r2SCAN gives a neutral Ga monovacancy (V$_{\mathrm{Ga}}$) in Sr$_{3}$Ga$_{2}$O$_{6}$ [I4/mmm, No. 139] (Ga-rich) a defect formation enthalpy ΔH$_{f}$ of 7.17 eV.

r2SCAN predicts that a self-trapped electron in petedunnite (CaZnSi2O6) [C2/c] (remark: no self-trapped carrier was found) has a self-trapping energy of 0.00 eV.

r2SCAN gives the (01$\bar{1}$) RbNbO$_{3}$ surface [P$\bar{1}$, No. 2] (top layer a half layer of Rb, then O, from the bulk band edges) an electron affinity (EA) of 0.80 eV.

r2SCAN predicts that the S–Si complex (S$_{\mathrm{O}}$–Si$_{\mathrm{Hf}}$) in monoclinic HfO$_{2}$ (remark: a level of S_O–Si_Hf may be missing) has a binding energy E$_{b}$ for S$_{\mathrm{O}}^{0}$ + Si$_{\mathrm{Hf}}^{0}$ ⇌ (S$_{\mathrm{O}}$-Si$_{\mathrm{Hf}}$)$^{0}$ (isolated defects minus complex) of 1.98 eV.

In the lab, ReCl3 (R-3m) shows a volume of 26.13 Å³/atom (diffraction). r²SCAN+rVV10 gives ReCl$_{3}$ [R$\bar{3}$m, No. 166] a volume of 25.5 Å³/atom.

r2SCAN predicts that the (100) Sc$_{2}$AuZn surface [P4/mmm, No. 123] (top layer ScZn, then ScAu) has a WF of 3.91 eV.

r2SCAN gives the (100) RbGaCr$_{2}$O$_{8}$ surface [C2/m, No. 12] (top layer O, then O, from the bulk band edges) an electron affinity (EA) of 5.98 eV.

HSE06 predicts that YbSnBr$_{4}$ [P2/m, No. 10] has a theoretical electronic band gap of a single layer of 2.20 eV.

r2SCAN predicts that the (100) surface of MgCo2Si [P4/mmm] (ending in half a plane of Co over MgSi) has an azimuthally averaged tensile surface stress of 1.5 N/m.

r²SCAN with HSE06 band edges predicts that Se on S's site in BiGa2S4 [P4/nnc] (in the growth that favours it most) (remark: further charges may be stable) has a formation energy for E$_{F}$ in the middle of the band gap of 0.03 eV.

HSE06 gives the (10$\bar{1}$1) K$_{2}$SrNb$_{6}$Cl$_{18}$ surface [R$\bar{3}$, No. 148] (top layer a half layer of Sr, then Cl, from the bulk band edges) an electron affinity (EA) of 3.74 eV.

r2SCAN gives the Bi–P complex (Bi$_{\mathrm{Ge}}$–P$_{\mathrm{Ge}}$) in Ge a metastable (+2/+1) double donor level above the valence band of 0.11 eV and a metastable (+1/0) donor level above the valence band of 0.10 eV.

r²SCAN+rVV10 with HSE06 band edges gives Li at the Sr position (Li$_{\mathrm{Sr}}$) in SrIn$_{2}$Se$_{4}$ [Fddd, No. 70] (site 16f at 0.12 0.37 0.12) (remark: further charges may be stable) a zero-phonon line for electron capture in charge state 0 of 2.03 eV, an E$_{rel}$ (e⁻ capture at q = 0) of 0.40 eV, a ⟨ħω⟩ (e⁻ capture, initial q = 0) of 17 meV, a Huang–Rhys factor (lower bound) for electron capture in the 0 charge state of 22.8, a classical ΔE$_{b}$ for nonradiative electron capture at charge 0 of 1.68 eV and a vertical emission energy for radiative electron capture by the 0 state of 1.63 eV.

r²SCAN+rVV10 gives Bi and Sr on each other's sites in SrBi2O4 [C2/m] (charge: 0) an E$_{f}$ (close antisite pair) of 1.28 eV.

r2SCAN predicts that the (11$\bar{2}$0) Sc$_{6}$CoAl$_{2}$ surface [P$\bar{6}$2m, No. 189] (top layer Sc, then 2 Sc) has a WF of 3.38 eV.

DD-RSH-CAM gives a Se monovacancy (V$_{\mathrm{Se}}$) in Rb$_{2}$CuTaSe$_{4}$ [Fddd, No. 70] (remark: further charges may be stable) a (+1/0) donor level above the valence band of 1.75 eV and a (+1/0) donor level below the conduction band of 2.08 eV.

r²SCAN with HSE06 band edges gives Sb at the Sn position (Sb$_{\mathrm{Sn}}$) in Ta$_{2}$RuPtSn$_{2}$ [I$\bar{4}$2d, No. 122] (in the growth that favours it most) (remark: further charges may be stable) a formation energy for E$_{F}$ in the middle of the band gap of 0.10 eV.

r²SCAN with HSE06 band edges predicts that a H interstitial (H$_{\mathrm{i}}$) in YCuOSe [P4/nmm, No. 129] has an unpaired-electron count n$_{unp}$ at a net charge of +1 of 0.00, an unpaired-electron count n$_{unp}$ at a net charge of 0 of 1 and an unpaired-electron count n$_{unp}$ at a net charge of -1 of 0.00.

HSE06 gives the Ga–Ga complex (Ga$_{\mathrm{Al}}$–Ga$_{\mathrm{Al}}$) in AlN a binding energy E$_{b}$ for p-type limit, E$_{F}$ = E$_{v}$ (isolated defects minus complex) of -0.01 eV, a binding energy E$_{b}$ for E$_{F}$ = E$_{v}$ + E$_{g}$/2 (isolated defects minus complex) of -0.01 eV, a binding energy E$_{b}$ for n-type limit, E$_{F}$ = E$_{c}$ (isolated defects minus complex) of -0.01 eV and a binding energy E$_{b}$ for neutral pair from neutral constituents (isolated defects minus complex) of -0.01 eV.

r2SCAN gives the (001) Cu$_{2}$BeGeS$_{4}$ surface [I$\bar{4}$2m, No. 121] (top layer a half layer of Cu, then 2 S) an azimuthally averaged tensile surface stress of -0.6 N/m.

r2SCAN gives the (0001) K$_{2}$Mg$_{2}$Si$_{2}$O$_{7}$ surface [P$\bar{3}$1m, No. 162] (top layer a half layer of K$_{2}$O, then Si) a surface relaxation Δz of the outer K atoms (relative to the slab center, outward positive) of -0.04 Å and a surface relaxation Δz of the outer O atoms (relative to the slab center, outward positive) of 0.00 Å.

r²SCAN with HSE06 band edges predicts that N on O's site in DyOF [R-3m] (remark: further charges may be stable) has a zero-phonon line for electron capture in charge state 0 of 4.22 eV, an E$_{rel}$ (e⁻ capture at q = 0) of 1.22 eV, a ⟨ħω⟩ (e⁻ capture, initial q = 0) of 45 meV, a Huang–Rhys factor (lower bound) for electron capture in the 0 charge state of 26.9, a classical ΔE$_{b}$ for nonradiative electron capture at charge 0 of 1.83 eV and a vertical emission energy for radiative electron capture by the 0 state of 2.99 eV.

r²SCAN+rVV10 gives C$_{12}$H$_{12}$BIN$_{8}$Pb [P$\bar{1}$, No. 2] an energy per unit area required to peel a layer from the bulk of 15.6 meV Å⁻², an E$_{exf}$ per atom of 18 meV per atom and a single-layer ionisation potential of 5.02 eV.

r²SCAN with HSE06 band edges gives Ni vacancy in Ti2Ni2GaSb [I-42d] a photoluminescence linewidth at 300 K for recombination of a conduction-band electron with the defect in charge state +1 of 0.19 eV.

r²SCAN with HSE06 band edges predicts that C at the O position (C$_{\mathrm{O}}$) in Gd2S3-type Y$_{2}$O$_{3}$ [Pnma, No. 62] (site 4c at 0.13 0.25 0.78) (remark: further charges may be stable) has a (−1/−2) double acceptor level above the valence band of 3.50 eV and a (−1/−2) double acceptor level below the conduction band of 0.78 eV.

r²SCAN+U gives the (01$\bar{1}$5) BaCo$_{2}$(AsO$_{4}$)$_{2}$ surface [R$\bar{3}$, No. 148] (top layer O, then O) a site-projected magnetic moment of the outermost Co atoms of 2.50 Bohr magnetons.

r²SCAN with HSE06 band edges gives Li$_{2}$O$_{2}$ [C2/m, No. 12] (remark: only lower bounds) a p-type doping limit above the VBM of -0.08 eV and an n-type pinning energy below the conduction band minimum of 2.47 eV.

r²SCAN with HSE06 band edges predicts that Bi$_{2}$Al$_{4}$O$_{9}$ [Pbam, No. 55] has a p-type doping limit above the VBM of 0.61 eV and an n-type pinning energy below the conduction band minimum of 0.81 eV.

r2SCAN gives Zn on In's site next to Zr on In's site in bixbyite In2O3 [Ia-3] a (+2/+1) double donor level above the valence band of -0.37 eV and a (+1/0) donor level above the valence band of 0.17 eV.

r²SCAN with HSE06 band edges predicts that the Hf self-interstitial (Hf$_{\mathrm{i}}$) in Hf$_{3}$SnO$_{8}$ [P2, No. 3] (remark: further charges may be stable) has a luminescence band width at 300 K for capture of a hole by the defect with charge +2 of 0.68 eV.

r2SCAN predicts that the (10$\bar{1}$1) MgZn2-type SmRu$_{2}$ surface (top layer a half layer of Ru, then SmRu) has a surface relaxation Δz of the outer Ru atoms (relative to the slab center, outward positive) of -0.33 Å.

DD-RSH-CAM predicts that O vacancy in K2SnS6O21 [P-3] (site 6g at 0.18 0.75 0.47) (remark: further charges may be stable) has a (+1/0) donor level above the valence band of 3.07 eV and a (+1/0) donor level below the conduction band of 6.28 eV.